PBE predicts that tetragonal Sn2PbSrO6 (space group No. 121) (-1% strain applied along the [001] axis) has a mean transverse normal strain of 0.323 %. r2SCAN gives tetragonal ScLaPbO4 (space group No. 107) (+3% strain applied along the [001] axis) a computed band gap of 2.28 eV. As measured, TiS2 (C2/m) has a volume of 39.12 Å³/atom (diffraction). PBE+D3(BJ) predicts that hexagonal TiS2 (space group No. 194) has a volume per atom of 18.3 Å³/atom. As measured, unstrained WSe2 (P63/mmc) has a highest zone-centre phonon of 310 cm⁻¹ (resonant Raman scattering). PET-MAD-S 1.6+D3(BJ) (machine-learned potential) predicts that 2H-WSe2 (+1% isotropic strain within the (0001) plane) (remark: without LO-TO splitting) has an ω_max(Γ) of 309 1/cm. PBEsol predicts that a 2D sheet of PbS has a unit-cell edge length a of 4.168 Å, an avg. NN distance rNN of 2.662 Å and a separation of the outermost nuclei along the surface normal of 2.805 Å. MACE-MPA-0+D3(BJ) (machine-learned potential) gives ZnTeO4 (space group F-43m) a G_VRH of 5.97 GPa, an E_VRH of 17.25 GPa, an elastic stiffness constant C11 of 58.27 GPa, an elastic stiffness constant C12 of 50.67 GPa, an elastic stiffness constant C44 of 8.07 GPa and a ν_VRH of 0.446. PBEsol gives tetragonal HfNiLa2O6 (space group No. 123) (remark: doubtful) a maximum local spin moment of 0.457 μ_B. In the lab, unstrained Ti (P63/mmc) shows a volume of 17.66 Å³/atom (diffraction). PET-OMat-S (machine-learned potential) predicts that α-Ti (space group No. 194) (+3% strain applied along the [11-20] axis) has a volume per atom of 17.5 Å³/atom. PET-OMat-S (machine-learned potential) gives In3Al2BN6 (space group P31m) an E_form of -0.35 eV atom⁻¹. LDA gives orthorhombic GaInP2 (space group No. 31) a hole conductivity effective mass (directional harmonic mean) of 0.160 mₑ. LDA gives rhombohedral MgGeCSe (space group No. 160) a volume per atom of 19.3 Å³/atom. LDA gives tetragonal NbTaK2O6 (space group No. 123) (+4.5% strain applied along the [100] axis) (remark: without LO-TO splitting) an ω_max(Γ) of 866 1/cm. optB88-vdW predicts that HfAlC2 (space group R-3m) (+2% biaxial strain in the (0001) plane, other dimensions held) has a mean density of states in a window of roughly ±0.2 eV centred on EF of 0.533 states/eV per atom and an average electron speed at the Fermi level of 4.495 10⁵ m/s. PBEsol predicts that rhombohedral Ge3Si3N8 (space group No. 146) (-4.5% isotropic strain within the (0001) plane) has a CBM effective mass of 0.39 mₑ. PBEsol predicts that cubic ScMg4Na (space group No. 216) has a computed band gap of 0.00 eV. In experiments on BaO (NaCl type, Fm-3m), the formation enthalpy is -553.5 kJ/mol (298 K). PBEsol predicts that B8 BaO has an E_form of -2.64 eV atom⁻¹. SevenNet-0 (machine-learned potential) gives rhombohedral Co4GeSi3 (space group No. 146) a volume per atom of 11.2 Å³/atom. SevenNet-l3i5 (machine-learned potential) predicts that trigonal In2CO (space group No. 156) has a volume per atom of 16.8 Å³/atom. PET-OMat-S (machine-learned potential) predicts that beta-Ge3N4 has a volume per atom of 12.7 Å³/atom. PBEsol predicts that rhombohedral Ti2AlCuO6 (space group No. 146) ((0001)-plane biaxial strain: +2.4%, cell clamped out of plane) has an energy difference ΔE with respect to the unstrained lattice of 17.92 meV/atom and a mean biaxial stress (tension positive) of 11.68 GPa. MS2 predicts that tetragonal CuGe2Zn3O6 (space group No. 99) (external pressure of 6 GPa) (remark: doubtful) has a mean density of states in a window of roughly ±0.4 eV centred on EF of 0.141 states/eV per atom. SevenNet-0 (machine-learned potential) predicts that orthorhombic NaIO2Cl2 (space group No. 63) has an E_form of -0.84 eV atom⁻¹. MACE-MPA-0 (machine-learned potential) gives tetragonal Sn2Au2Nd (space group No. 139) a volume per atom of 24.7 Å³/atom. PBEsol gives Pb3ZrNb2O9 (space group P4/mmm) (-1% biaxial strain in the (001) plane) a computed band gap of 0.00 eV. PBEsol gives orthorhombic CuCo (space group No. 59) a bulk modulus B of 193 GPa. LDA predicts that L12 Mg3In (space group Pm-3m) has a mean density of states in a window of roughly ±0.2 eV centred on EF of 0.402 states/eV per atom and an average electron speed at the Fermi level of 10.51 10⁵ m/s. PBE+U predicts that monoclinic CuFe11O16 (space group No. 5) has an E_form of -1.60 eV atom⁻¹. MACE-MPA-0 (machine-learned potential) predicts that trigonal CrTiC (space group No. 156) has a G_VRH of 85.01 GPa, an E_VRH of 222.4 GPa, an elastic stiffness constant C11 of 324.7 GPa, an elastic stiffness constant C12 of 95.16 GPa, an elastic stiffness constant C13 of 146.2 GPa and an elastic stiffness constant C33 of 320.1 GPa. PBEsol predicts that Al2Cu (space group P-3m1) (+1.5% uniaxial strain along [1-100]) has a mean transverse normal strain of -0.375 %. PBE gives orthorhombic WTiO5 (space group No. 38) (+3% strain applied along the [001] axis) a mean density of states in a window of roughly ±0.2 eV centred on EF of 0.079 states/eV per atom, an energy difference ΔE with respect to the unstrained lattice of 6.590 meV/atom and a uniaxial stress σ (positive in tension) of 5.031 GPa. As measured, ScN (cubic, Fm-3m) has a density of 4.21 g/cm³ (theoretical (fully dense) density). PBEsol gives layered hexagonal ScN a unit-cell edge length a of 3.691 Å, a lattice parameter c of 4.453 Å, a volumetric mass density of 3.728 g cm⁻³, an avg. NN distance rNN of 2.131 Å, a minimum distance from Sc to its nearest neighbors of 2.131 Å and a d_max from Sc to its first coordination shell of 2.226 Å. PBE+D3(BJ) gives MgZnO2 (space group Cm) (-1.5% biaxial strain in the (001) plane) a hole conductivity effective mass (directional harmonic mean) of 0.861 mₑ.